Computed values

We ran GGA-PBEsol on ordered Sc₀.₄Al₀.₆N (Imm2, orthorhombic) (remark: without LO-TO splitting) and found that its highest zone-center phonon frequency is 745 cm⁻¹. We ran GGA-PBEsol on γ′-AlNi₃ (ε_biax = +1.6% in the (001) plane) (remark: without LO-TO splitting) and found that its highest zone-center phonon frequency is 341 cm⁻¹. When FeCo4Pd (P3m1) (on the lattice of FeCo4Ni) is calculated with GGA-PBEsol (remark: without LO-TO splitting), the highest zone-center phonon frequency is 325 cm⁻¹. When InGa5ScSb7 (R3m) is calculated with GGA-PBEsol (remark: without LO-TO splitting), the highest zone-center phonon frequency is 247 cm⁻¹. When In₂MgO₆Si (R3, rhombohedral) is calculated with GGA-PBEsol (remark: without LO-TO splitting), the highest zone-center phonon frequency is 691 cm⁻¹. We ran HSE on CuPd₂Pt (P4/mmm, tetragonal) (using the Pd₂PtAu cell parameters) (remark: without LO-TO splitting) and found that its highest zone-center phonon frequency is 179 cm⁻¹. When Cu₄LiNb (F4̄3m, cubic) is calculated with GGA-PBEsol (remark: without LO-TO splitting), the highest zone-center phonon frequency is 373 cm⁻¹. We ran r2SCAN+D3(BJ)-ATM on K2TlPO4 (Imm2) (remark: without LO-TO splitting) and found that its highest zone-center phonon frequency is 1022 cm⁻¹. We ran HSE on AuCuGa2O4 (P-6m2) (at 8 GPa) (remark: without LO-TO splitting) and found that its highest zone-center phonon frequency is 790 cm⁻¹. We ran PET-OMat-S (machine-learned potential) on CdTe₃Zn₂ (P31m, trigonal) (remark: without LO-TO splitting) and found that its highest zone-center phonon frequency is 172 cm⁻¹. When CoCuRhTa (F4̄3m, cubic) is calculated with GGA-PBEsol (remark: without LO-TO splitting), the highest zone-center phonon frequency is 228 cm⁻¹. We ran SevenNet-0 (machine-learned potential) on Ga₃Ge₂RuSc₃ (P6̄2m, hexagonal) (remark: without LO-TO splitting) and found that its highest zone-center phonon frequency is 212 cm⁻¹. We ran GGA-PBEsol on Ag₂InS₄Sc (I4̄, tetragonal) ([001], [100] shear strain component = +1.2%) (remark: without LO-TO splitting) and found that its highest zone-center phonon frequency is 348 cm⁻¹. We ran GGA-PBEsol on CoLi₃O₄ (Cmmm, orthorhombic) (remark: not the ground state; without LO-TO splitting) and found that its highest zone-center phonon frequency is 625 cm⁻¹. When AsYZn (P6̄m2, hexagonal) is calculated with PET-OMat-S (machine-learned potential) (remark: without LO-TO splitting), the highest zone-center phonon frequency is 232 cm⁻¹. When Sr6PtAg (Amm2) is calculated with PET-OMat-S (machine-learned potential) (remark: without LO-TO splitting), the highest zone-center phonon frequency is 120 cm⁻¹. We ran GGA-PBEsol on trigonal silver fulminate (AgCNO) (remark: without LO-TO splitting) and found that its highest zone-center phonon frequency is 2147 cm⁻¹. When CsFH (C2/m, monoclinic) (P = 3 GPa) is calculated with SOGGA (remark: without LO-TO splitting), the highest zone-center phonon frequency is 3847 cm⁻¹. When Pb4SnS3Se2 (Imm2) (-2% biaxial strain in the (100) plane) is calculated with GGA-PBEsol (remark: without LO-TO splitting), the highest zone-center phonon frequency is 218 cm⁻¹. We ran r²SCAN on MgZn3S2Se2 (Fmm2) (on the lattice of MgCd3S2Se2) (remark: without LO-TO splitting) and found that its highest zone-center phonon frequency is 246 cm⁻¹. As measured, CrSi2 (P6222) has a highest zone-centre phonon of 456 cm⁻¹ (the highest Raman-active mode, at 295 K, by Raman spectroscopy, on a single crystal). When C40 CrSi₂ is calculated with MACE-MPA-0 (machine-learned potential) (remark: without LO-TO splitting), the highest zone-center phonon frequency is 409 cm⁻¹. We ran AM05 on As₄Hf₃Rh₄Ti (P4̄3m, cubic) (remark: without LO-TO splitting) and found that its highest zone-center phonon frequency is 260 cm⁻¹. When CoGaMn₂ (F4̄3m, cubic) (ε_biax = +2.4% in the (001) plane) is calculated with SevenNet-l3i5 (machine-learned potential) (remark: without LO-TO splitting), the highest zone-center phonon frequency is 214 cm⁻¹. We ran SevenNet-l3i5 (machine-learned potential) on LaAuO3 (Ama2) (remark: without LO-TO splitting) and found that its highest zone-center phonon frequency is 587 cm⁻¹.